Computed values

r2SCAN predicts that Ta2VS2Se4 [P3m1] has a calculated band gap of 0.00 eV.
As measured, unstrained TaNO (P21/c) has a band gap of 2.4 eV (powder, diffuse reflectance). r2SCAN0 gives β-TaNO [P21/c] (+2.25% shear strain between [001] and [010]) a calculated band gap of 4.20 eV.
rev-vdW-DF2 gives Sn2VSe5Te [P3m1] a calculated band gap of 0.00 eV.
PBEsol+SOC predicts that Co2AuSn [P4/mmm] (+1% biaxial strain in the (100) plane) has a calculated band gap of 0.00 eV.
SOGGA predicts that potassium hexafluororuthenate(V) [R-3] has a calculated band gap of 1.13 eV.
r2SCAN+SOC gives ScTa5 [P-62m] (at 1 GPa) a calculated band gap of 0.00 eV.
WC predicts that ScRh4In3 [Pmmm] has a calculated band gap of 0.00 eV.
In experiments on NbTe2 (C2/m), the band gap is 0 eV (a metal, no gap). PBEsol+DMFT predicts that niobium(IV) telluride [Fmm2] has a calculated band gap of 0.00 eV.
HSE06 gives Cs2LuInI6 [I4/mmm] a calculated band gap of 3.17 eV.
AM05 gives Au2AsBi [I-42d] a calculated band gap of 0.00 eV.
DD-RSH-CAM gives ordered Mg0.6Cd0.2Hg0.2Se0.2Te0.8 [Cm] a calculated band gap of 2.32 eV.
HSE06 predicts that MgZn5S6 [C222] (-3% uniaxial strain along [001], other dimensions held) has a calculated band gap of 3.61 eV.
LDA gives ordered ZnS0.5Se0.25Te0.25 [Pm] (-2.4% biaxial strain in the (001) plane) a calculated band gap of 0.39 eV.
DD-r2SCANH predicts that Al4PAsSb2 [I-42m] has a calculated band gap of 1.70 eV.
HSEsol+SOC predicts that NbWMoSe6 [P3m1] has a calculated band gap of 0.00 eV.
LDA gives carbon disulphide [P42/mnm] a calculated band gap of 2.38 eV.
WC predicts that HfFe2In [P4/mmm] (on the lattice of TiFe2In) has a calculated band gap of 0.00 eV.
HSE12 gives Ca2CuF8 [C2/m] a calculated band gap of 1.55 eV.
LDA gives ScMnPt2 [P4/mmm] a calculated band gap of 0.00 eV.
vdW-DF gives TaMoRu2Ni2Si6 [Cm] a calculated band gap of 0.00 eV.
MN12-SX predicts that In3AsSb2 [P-3m1] has a calculated band gap of 0.00 eV.
HSE06 predicts that ordered Hg0.75Cd0.25S [P-43m] has a calculated band gap of 0.80 eV.
HSE12s gives NpPt2 [Fd-3m] a calculated band gap of 0.00 eV.
Experiment gives unstrained YN (Fm-3m) a band gap of 1.5 eV. r2SCAN predicts that rock-salt yttrium mononitride [Fm-3m] (-1.5% biaxial strain in the (111) plane) has a calculated band gap of 0.50 eV.